| Crystal | Space group | Case | Functional | Remark | Result | experiment |
|---|---|---|---|---|---|---|
| VNbTaN₃ | No. 143 | - | PET-OMat-S (machine-learned potential) | - | elastic stiffness coefficient c44 143.4 GPa; polycrystalline Poisson's ratio ν (Hill average) 0.283; longitudinal wave velocity of the polycrystalline aggregate 7.109 km/s; transverse sound velocity v_t of the polycrystalline aggregate 3.908 km/s; elastic Debye temperature θ_D 585.4 K | - |
| L12 Rh₃Nb | - | (111) biaxial strain, ε = -2% | DFT-r2SCAN | - | wavenumber of the lowest-lying optical phonon at the Brillouin zone centre (negative if imaginary) 142.5 cm⁻¹ | - |
| Pb₂FeLiO₆ | No. 146 | - | DFT-r2SCAN | - | DOS near E_F (about ±0.2 eV) 0.279 states/eV per atom; spin polarization around the Fermi energy -72.34 %; largest atomic spin magnetic moment 1.391 Bohr magnetons | - |
| NbTa₅ | No. 123 | - | DFT-PBEsol | - | DOS near E_F (about ±0.2 eV) 1.377 states/eV per atom | - |
| ZnS | P3m1 | - | MVS | - | calculated electronic band gap 3.37 eV | ZnS (zinc blende, F-43m): band gap 3.7 eV |
| ZnAt2 | I-42d | - | LAK | doubtful: it includes the strain energy of another functional's geometry | formation energy from the elements -0.84 eV per atom | - |
| COSe | No. 160 | - | HSE06+D3 | - | atomic volume 25.6 Å³ per atom | - |
| orthorhombic perovskite NbKO₃ | - | [001], [100] shear strain component = +2.25% | DFT-r2SCAN | - | static k value 49.1 | unstrained NbKO3 (Amm2): static permittivity 700 (293 K, approximate value) |
| CoSi₂ | No. 140 | 3 GPa | DFT-HSE06 | - | atomic volume 11.5 Å³ per atom | CoSi2 (Fm-3m) at ambient pressure: volume 12.87 Å³/atom (diffraction) |
| AlN | No. 160 | ε_[0001] = -1.6%, uniaxial | DFT-r2SCAN | - | calculated direct band gap 4.889 eV | AlN (F-43m): smallest direct gap 5.93 eV (film, spectroscopic ellipsometry) |
| Ag3Pt5 | Amm2 | - | r²SCAN-L | - | formation energy from the elements 0.02 eV per atom | - |
| MoWSnS₆ | No. 8 | ε_[010] = -1%, uniaxial | DD-PBE0 | - | calculated direct band gap 0.756 eV | - |
| AuRh₃ | No. 221 | - | DFT (LDA) | - | DOS near E_F (about ±0.4 eV) 1.658 states/eV per atom; highest Γ-point phonon frequency of the simulation cell 222.7 cm⁻¹; largest atomic spin magnetic moment 0.000 Bohr magnetons; mixing energy relative to Au and Rh in the Fm3̄m structure 220.5 meV atom⁻¹ | - |
| GaAgV₂ | No. 123 | - | DFT-r2SCAN | - | bulk resistivity at room temperature 23.8 μΩ-cm | - |
| BaTiNb2O8 | P-3m1 | - | DFT-PBEsol | without LO-TO splitting | ω_max(Γ) 946 cm⁻¹ | - |
| GaCuPdIr | No. 216 | (001) biaxial strain, ε = -1% | HSEsol+SOC | - | DOS near E_F (about ±0.2 eV) 0.241 states/eV per atom; Fermi velocity averaged over the Fermi surface 7.463 10⁵ m/s; elastic strain energy 1.705 meV atom⁻¹; average of the two in-plane principal stresses (tension taken as positive) -2.098 GPa | - |
| In₃V₂ | No. 12 | - | DFT-r2SCAN | without LO-TO splitting | ω_max(Γ) 313 cm⁻¹ | - |
| ferroelectric LiTaO3 | R3c | - | r²SCAN+D3(BJ)-ATM | - | static k value 36.7 | static permittivity 43 (298 K) |
| SnCdPb₂Se₄ | No. 160 | - | DFT-PBEsol | - | atomic volume 26.3 Å³ per atom | - |
| Al₅P₂As₃ | No. 119 | 6 GPa | r²SCAN+D4 | without LO-TO splitting | ω_max(Γ) 485 cm⁻¹ | - |
| RhRuSrSi₂ | No. 119 | - | DFT-r2SCAN | - | phonon-limited in-plane resistivity ρ_ab at 300 K 27.31 μΩ-cm; c-axis electron-phonon resistivity at 300 K 16.03 μΩ-cm; electron-phonon mass enhancement parameter λ 0.309; electronic MFP λ_e (T = 300 K) 8.018 nm | - |
| ZnCN2 | I-4m2 | - | DFT-r2SCAN | - | static k value 6.7 | - |
| Mo₂ZrO₈ | No. 12 | - | rVV10 | without LO-TO splitting | ω_max(Γ) 955 cm⁻¹ | - |
| BiCa₄Se₂I | No. 139 | lattice fixed to that of Ca₄BiTe₂I | DFT-HSE06 | - | calculated direct band gap 2.119 eV | - |
| TiZrHf₂O₈ | No. 121 | - | DFT-PBEsol | - | wavenumber of the lowest-lying optical phonon at the Brillouin zone centre (negative if imaginary) 65.73 cm⁻¹ | - |
| Hg₂AgBSe₄ | No. 82 | +1.6% (001) biaxial strain, out-of-plane dimension fixed | MACE-MPA-0 (machine-learned potential) | - | wavenumber of the lowest-lying optical phonon at the Brillouin zone centre (negative if imaginary) 25.14 cm⁻¹ | - |
| GaLuY₂N | No. 123 | - | DFT-HSE06 | doubtful: it includes the strain energy of another functional's geometry | formation energy from the elements -1.08 eV per atom | - |
| 2H-CrS₂ | No. 194 | [112̄0], [0001] shear strain component = +1.8% | PET-MAD-S 1.6+D3(BJ) (machine-learned potential) | - | elastic strain energy 0.226 meV atom⁻¹; shear stress τ 0.225 GPa | - |
| Al₂Ca₃Se₆ | No. 146 | - | DFT-PBEsol | doubtful | hole effective mass (harmonic mean over directions) 2.084 mₑ | - |
| Sr2NiCuP2 | P-6m2 | - | WC | - | DOS near E_F (about ±0.2 eV) 0.400 states/eV per atom | - |
| Sn₂GePb₅ | No. 6 | (001) biaxial strain, ε = +3% | DFT-HSE06 | - | atomic volume 39.2 Å³ per atom | - |
| Na4Ag2Br3Cl3 | Amm2 | - | DFT-r2SCAN | - | formation energy from the elements -1.52 eV per atom | - |